First-principles data

Ni₂Co₃ [R-3m], (10-11) facet, t_film = 6.3 Å / DFT (PBEsol) / surface energy 2.89 J/m2
AlCu₁₂PtCo₂ [C2/m], Al_Cu⁰ (next to 1 Al, 3 Co and 8 Cu), 32-atom supercell, elemental reference states / DFT (PBEsol) / formation energy -0.96 eV
Sc₃SeS₂ [Immm], (001) facet, t_film = 11.1 Å / hybrid DFT (HSE06) / work function 2.81 eV
YMg₄Ca₅ [P4/mmm], (110) facet, t_film = 8.2 Å / DFT (r2SCAN) / mean distance to the nearest neighbour 3.348 Å / distance between the film's outermost nuclei 5.611 Å / shortest distance between two atoms 3.222 Å
Ag₂SrSeTe [P3m1], (11-20) facet, t_film = 9.0 Å / DFT (PBEsol) / calculated smallest direct gap 1.000 eV
CuMoZr₂ [Fm-3m], Vac_Zr⁰, supercell size: 32 atoms / HSEsol / density of states within about 0.4 eV of the Fermi level 0.565 states/eV per atom
GaS₂ [P-1], atomically thin sheet, 1 monolayer / HISS / electron affinity 3.32 eV
AlSnS2 [R-3m], neutral C interstitial, 28-atom cell / DFT (PBEsol) / density of states within about 0.4 eV of the Fermi level 0.132 states/eV per atom
SbTeSe [C2/m] / HSE12s / calculated band gap 0.51 eV
NiMoNb₂ [P4/mmm], (110) facet, t_film = 4.5 Å / HISS / calculated band gap 0.00 eV
NbSc₆O₁₂ [R-3], Oᵢ⁰, supercell size: 38 atoms / DFT (r2SCAN) / largest shift of a host atom 0.888 Å
Zr₂O [Pnnm], (110) facet, t_film = 11.4 Å / HSEsol / calculated band gap 0.00 eV
Nb₂ScO₆ [P2₁/c] / PBEsol+DMFT / calculated band gap 0.00 eV
NiNa₂KO₂ [I4/mmm], Fe_Ni, 1 in every 5 substituted / DFT (r2SCAN) (remark: doubtful: the cells may be in different spin or electronic states, so their differences needn't come from the stated change) / lattice constant a 4.639 Å / lattice constant c 9.092 Å / mean distance from the doped site to its 2 nearest neighbours 1.772 Å / change in volume per atom 1.202 %
PdSe₂ [Pa-3] / TPSS / density of states within about 0.4 eV of the Fermi level 0.595 states/eV per atom
Ga₂Zn₂Sc [I4/mmm] / DFT (PBEsol) / density of states within about 0.2 eV of the Fermi level 0.231 states/eV per atom / shear modulus (Hill average) 50.63 GPa / Young's modulus (Hill average) 128.1 GPa / elastic constant C11 144.7 GPa / elastic constant C12 57.55 GPa / elastic constant C13 59.29 GPa
WGe₂ [I4/mmm] / DFT (r2SCAN) / lattice constant a 3.323 Å / lattice constant c 8.186 Å [experiment: a = 3.32, c = 8.192 Å (powder, diffraction)]
Ge₂Si₂C [Cm], (010) facet, t_film = 5.4 Å / DFT (PBEsol) / work function 5.03 eV
Y8Ni [P-62m] / DFT (PBEsol) / elastic constant C33 83.91 GPa / elastic constant C44 31.93 GPa / Poisson's ratio (Hill average) 0.267
Li2MgMnF6 [R3], Cd substituting for Li (site 1 of 2), 1 in 8 / hybrid DFT (HSE06) / calculated widest gap near the Fermi level 2.693 eV / calculated gap between filled and empty levels 1.190 eV / net spin moment of the cell 21 μB / largest spin moment on one atom 4.436 μB
HgCd₂MgTe₄ [R3m], (11-20) facet, t_film = 4.6 Å / HISS (remark: doubtful: it includes the strain energy of another functional's geometry) / surface energy 0.22 J/m2
Ag₃AsO₄ [P-1], N_O (2-fold site), 1 in every 16 substituted / PBEsol+D3(BJ) (remark: doubtful: the moment doesn't fit the electron count, so bands are partly filled on this k-mesh) / net spin moment of the cell 0.859 μB / largest spin moment on one atom 0.180 μB
Fe₄Sr₄O₁₁ [Cmmm] / mBEEF (remark: not the ground state) / density of states within about 0.4 eV of the Fermi level 0.190 states/eV per atom / spin polarisation near the Fermi level -42.71 % / largest spin moment on one atom 3.873 μB [experiment: ordered moment = 3.55 μB (orthorhombic oxygen-vacancy-ordered perovskite, powder, for Fe, neutron diffraction)]
InSn3 [P-6m2], (11-20) surface, 6.6 Å film / DFT (r2SCAN) (remark: doubtful: it includes the strain energy of another functional's geometry) / surface energy 0.21 J/m2